Simulation summary

compound, symmetry, functional, result, measured
NaH3Se2O6, P21/c, HSE, lattice constant a 5.841 Å; lattice constant b 5.101 Å; lattice constant c 11.582 Å; cell angle β 117.64 degrees, -
manganese tungstate, "P2/c, No. 13", r²SCAN+D4, lattice constant a 4.766 Å; lattice constant b 5.735 Å; lattice constant c 4.981 Å; cell angle β 90.91 degrees, "a = 4.83, b = 5.76, c = 4.998 Å (300 K, neutron powder diffraction, on the paper's own axes)"
thorium sesquisulfide, "Pnma, No. 62", optB88-vdW, lattice constant a 10.904 Å; lattice constant b 3.938 Å; lattice constant c 10.937 Å, "a = 10.99, b = 3.96, c = 10.85 Å (diffraction, on the paper's own axes)"
Ce3Pd3Bi4, I-43d, RPBE, lattice constant a 10.165 Å, "a = 10.058 Å (cubic Y3Sb4Au3 type, XRD)"
Cd2SnO4, Pbam, HSE, lattice constant a 5.569 Å; lattice constant b 9.968 Å; lattice constant c 3.194 Å, "a = 5.546, b = 9.888, c = 3.193 Å (diffraction, on the paper's own axes)"
C12A7, "I-4, No. 82", DFT-LDA, lattice constant a 11.860 Å; lattice constant c 11.759 Å, -
LiFePO4, Pnma, BLYP, lattice constant a 10.565 Å; lattice constant b 6.080 Å; lattice constant c 4.778 Å, "a = 10.316, b = 6.01, c = 4.699 Å (293 K, diffraction, on the paper's own axes)"
Co3Nb, "P6_3mc, No. 186", r²SCAN0, lattice constant a 4.721 Å; lattice constant c 16.481 Å, -
LBO (lithium triborate), "Pna2_1, No. 33", BEEF-vdW, lattice constant a 8.508 Å; lattice constant b 7.403 Å; lattice constant c 5.259 Å, "a = 8.445, b = 7.365, c = 5.156 Å (273 K, diffraction, on the paper's own axes)"
K2CeP2O8, "I4_1/amd, No. 141", LAK, lattice constant a 6.872 Å; lattice constant c 17.708 Å, "a = 7.032, c = 16.68 Å (diffraction)"
L12 Pt3Sc, "Pm-3m, No. 221", optB88-vdW, lattice constant a 4.007 Å, a = 3.958 Å (ordered Cu3Au type)
3R-ZrCl2, R3m, revPBE+D3, lattice constant a 3.360 Å; lattice constant c 18.898 Å, "a = 3.382, c = 19.378 Å (3-layer polytype, single crystal, single-crystal X-ray diffraction)"
ZrW2O8, P213, HSE, lattice constant a 9.199 Å, "a = 9.149 Å (298 K, powder X-ray diffraction)"
alpha-chromia, -, r²SCAN, lattice constant a 4.946 Å; lattice constant c 13.647 Å, "a = 4.961, c = 13.599 Å"
thallium lead iodide, "Cmcm, No. 63", r²SCAN, lattice constant a 4.660 Å; lattice constant b 15.227 Å; lattice constant c 11.901 Å, "a = 4.622, b = 14.871, c = 11.814 Å (295 K, powder X-ray diffraction, on the paper's own axes)"
C15 Ir2Sc, "Fd-3m, No. 227", r²SCAN, lattice constant a 7.358 Å, a = 7.348 Å (C15)
cesium chromate, "Pnma, No. 62", PBE+U, lattice constant a 8.586 Å; lattice constant b 6.419 Å; lattice constant c 11.472 Å, "a = 8.363, b = 6.226, c = 11.135 Å (diffraction, on the paper's own axes)"
tetragonal dimanganese boride, -, vdW-DF-cx, lattice constant a 5.027 Å; lattice constant c 4.090 Å, "a = 5.15, c = 4.21 Å (CuAl2 type (C16))"
Pb5(PO4)3Cl, P63/m, HSE, lattice constant a 10.118 Å; lattice constant c 7.337 Å, "a = 9.97, c = 7.33 Å (pyromorphite)"
ZnCa2Si2O7, "P-42_1m, No. 113", revPBE+D3, lattice constant a 7.834 Å; lattice constant c 5.011 Å, "a = 7.87, c = 5.01 Å (melilite type, tetragonal)"
lacunar spinel V4GaSe8, "F-43m, No. 216", rVV10, lattice constant a 10.310 Å, a = 10.135 Å (diffraction)
rhombohedral cesium germanium bromide, -, vdW-DF3-opt2, lattice constant a 7.806 Å; lattice constant c 9.738 Å, "a = 7.899, c = 9.998 Å (powder X-ray diffraction)"
half-Heusler BiPtLu, "F-43m, No. 216", r²SCAN, lattice constant a 6.621 Å, "a = 6.578 Å (single crystal, X-ray diffraction)"
SrMn2As2, P-3m1, rVV10, lattice constant a 4.231 Å; lattice constant c 7.293 Å, "a = 4.306, c = 7.315 Å (X-ray diffraction)"
Mg3SrSiN4, "I4_1/a, No. 88", GGA-PBEsol, lattice constant a 11.516 Å; lattice constant c 13.544 Å, "a = 11.495, c = 13.512 Å (293 K, diffraction)"
strontium copper oxychloride, "I4/mmm, No. 139", r²SCAN+U, lattice constant a 3.970 Å; lattice constant c 15.723 Å, "a = 3.972, c = 15.613 Å (K2NiF4-type body-centred tetragonal, 300 K, neutron diffraction)"
Cr3Si-type triniobium aluminide, -, DFT-LDA, lattice constant a 5.106 Å, "a = 5.187 Å (A15, pressed powder fired in helium)"
nickel orthotellurate, "R3, No. 146", HSE, lattice constant a 5.104 Å; lattice constant c 13.799 Å, "a = 5.106, c = 13.762 Å (295 K, X-ray powder diffraction)"
monoclinic lanthanum niobate, -, HSE06+D3, lattice constant a 7.241 Å; lattice constant b 11.366 Å; lattice constant c 5.142 Å; cell angle β 130.38 degrees, "a = 7.358, b = 11.538, c = 5.213 Å (single crystal, single-crystal X-ray diffraction, on the paper's own axes)"
Th2Cu3K3S7, "Cmcm, No. 63", vdW-DF2, lattice constant a 4.179 Å; lattice constant b 14.374 Å; lattice constant c 25.411 Å, -
rhenium trichloride, "R-3m, No. 166", HSE06+D3, lattice constant a 10.146 Å; lattice constant c 19.929 Å, "a = 10.27, c = 20.37 Å"
cubic Laves phase Ru2La, -, vdW-DF3-opt2, lattice constant a 7.653 Å, a = 7.702 Å (experimental value quoted from Compton and Matthias)